DFT results

Within r2SCAN+rVV10, tetragonal Mg₅Rh₃ (space group I4/mmm, #139) is found to have a compression modulus of 100 GPa.
Bi2PdO4 (space group P4/ncc) was studied in DFT (r2SCAN), where its compression modulus equals 55 GPa.
orthorhombic Ni₅Rh₃ (space group Cmmm, #65) was studied in DFT (r2SCAN), where its compression modulus equals 228 GPa.
When As2Se3 (amorphous) is measured, the bulk modulus is 14 GPa (adiabatic). monoclinic As₂Se₃ (space group P2₁/c, #14) was studied in r2SCAN+rVV10, where its compression modulus equals 21 GPa.
Within DFT (r2SCAN), orthorhombic NbPt₃Ta₂ (space group Pmma, #51) is found to have a compression modulus of 260 GPa.
monoclinic In₃N₄Y (space group Cm, #8) was studied in DFT (r2SCAN), where its compression modulus equals 131 GPa.
trigonal Ba₃BrO₂ (space group P3̄m1, #164) was studied in DFT (r2SCAN), where its compression modulus equals 52 GPa.
Within DFT (r2SCAN), cubic AlCr₂S₄ (space group Fd3̄m, #227) is found to have a compression modulus of 89 GPa.
Within DFT (PBEsol), Ti4N5 (space group I4/m) is found to have a compression modulus of 250 GPa.
B2 MgAu (space group Pm-3m) was studied in DFT (r2SCAN), where its compression modulus equals 93 GPa.
tetragonal Ba₂Li₃MgSb₄ (space group P4̄m2, #115) was studied in r2SCAN+rVV10, where its compression modulus equals 40 GPa.
orthorhombic LiMnNiO₄ (space group Imma, #74) was studied in r2SCAN+U, where its compression modulus equals 139 GPa.
Bi4MgTe7 (space group P-3m1) was studied in r2SCAN+rVV10, where its compression modulus equals 31 GPa.
Experiment gives SmFeO3 (Pnma) a bulk modulus of 183 GPa (orthorhombic perovskite, powder, synchrotron XRD in diamond anvil cell). orthoferrite SmFeO3 (space group Pnma) was studied in r2SCAN+U, where its compression modulus equals 190 GPa.
Within DFT (r2SCAN), orthorhombic P₂TiW (space group Imm2, #44) is found to have a compression modulus of 196 GPa.
monoclinic Ta₂Te₃ (space group C2/m, #12) was studied in DFT-LDA, where its compression modulus equals 47 GPa.
Within r2SCAN+U, Rb5GdMo4O16 (space group P2/m) is found to have a compression modulus of 37 GPa.
Within DFT (r2SCAN), rhombohedral Mg₄O₅V (space group R3̄m, #166) is found to have a compression modulus of 171 GPa.
tetragonal LaNb₄O₆ (space group P4/mmm, #123) was studied in DFT (r2SCAN), where its compression modulus equals 217 GPa.
Within DFT (PBEsol), triclinic Cu₃Nb₂O₈ (space group P1̄, #2) is found to have a compression modulus of 112 GPa.
Within r2SCAN+rVV10, cubic As₃Ba₄ (space group I4̄3d, #220) is found to have a compression modulus of 35 GPa.
tetragonal Ir₁₇Mg₃₆Tc (space group P4/mmm, #123) was studied in DFT (r2SCAN), where its compression modulus equals 82 GPa.
tetragonal PtZr₂ (space group I4/mcm, #140) was studied in DFT (r2SCAN), where its compression modulus equals 148 GPa.
Within r2SCAN+rVV10, triclinic CsSbSe₂ (space group P1̄, #2) is found to have a compression modulus of 18 GPa.